Simulation summary

wurtzite GaN(10-10) surface, 5.5-Å-thick slab by HSE06@PBE -> calculated direct band gap 3.154 eV; vs experiment: bulk GaN (wurtzite, P63mc): band gap = 3.4 eV (at Γ)
α-SnS, 2D form, layer number N = 1 by HSE06@PBE -> calculated direct band gap 2.133 eV; vs experiment: bulk SnS (orthorhombic puckered-layer (Pmcn), Pnma): smallest direct gap = 1.28 eV (300 K, polarized reflection/transmission)
TlInSe2(101) surface [I4/mcm], 5.1-Å-thick slab by GGA-PBEsol -> calculated direct band gap 1.651 eV; vs experiment: bulk TlInSe2 (TlSe type, I4/mcm): smallest direct gap = 1.36 eV (single crystal, forbidden direct transition fit, optical absorption)
In2ScAlN4 [Cm] by HSEsol -> calculated direct band gap 2.102 eV
zinc-blende GaAs [F-43m], (110) surface, 4.1 Å film by HSE06@PBE -> calculated direct band gap 2.374 eV; vs experiment: bulk GaAs (sphalerite, F-43m): band gap = 1.42 eV (298 K)
Al2PSb(11-20) surface [R3m], 4.1-Å-thick slab by PBE0@PBE -> calculated direct band gap 3.302 eV
wurtzite AlAs [P63mc], (11-20) surface, 12.0 Å film by PBE0@PBE -> calculated direct band gap 2.918 eV; vs experiment: bulk AlAs (phase not stated): smallest direct gap = 3.05 eV (4 K)
rutile (TiO2), (100) slab, 11.6-Å-thick slab by GGA-PBE -> calculated direct band gap 2.033 eV; vs experiment: bulk TiO2 (rutile, P42/mnm): smallest direct gap = 3.2 eV
SnSi2 [C2/m] by HSE -> calculated direct band gap 1.256 eV
Al2NP [P3m1], (11-20) surface, 10.5 Å film by HSE -> calculated direct band gap 1.821 eV
Ta2O5(010) surface [Cmmm], 19.5-Å-thick slab by BLYP -> calculated direct band gap 1.893 eV; vs experiment: bulk Ta2O5 (Amm2): band gap = 4.0 eV (powder, diffuse reflectance)
14H-CdI2 [P3m1], 2D form, 2-layer by PBE+D3(BJ) -> calculated direct band gap 2.530 eV; vs experiment: CdI2 (P63mc): smallest direct gap = 3.8 eV (at an unstated temperature, by optical reflectivity, on a single crystal)
WMoSe4 [Pmmn], 2D form, 5-layer by HSE06@PBE -> calculated direct band gap 1.600 eV; vs experiment: bulk WMoSe4 (alloy, P63/mmc): smallest direct gap = 1.6 eV (80 K, reflectance)
AlH3(100) surface [Pnnm], 8.1-Å-thick slab by HSE06@PBE -> calculated direct band gap 4.150 eV; vs experiment: bulk AlH3 (R-3c): optical gap = 3.72 eV (powder, UV-vis diffuse reflectance absorption edge)
Ga3P2As [Imm2], (010) surface, 11.8 Å film by HSE06@PBE -> calculated direct band gap 2.061 eV
Si2CGe(100) surface [Pmn21], 8.5-Å-thick slab by r²SCAN -> calculated direct band gap 0.885 eV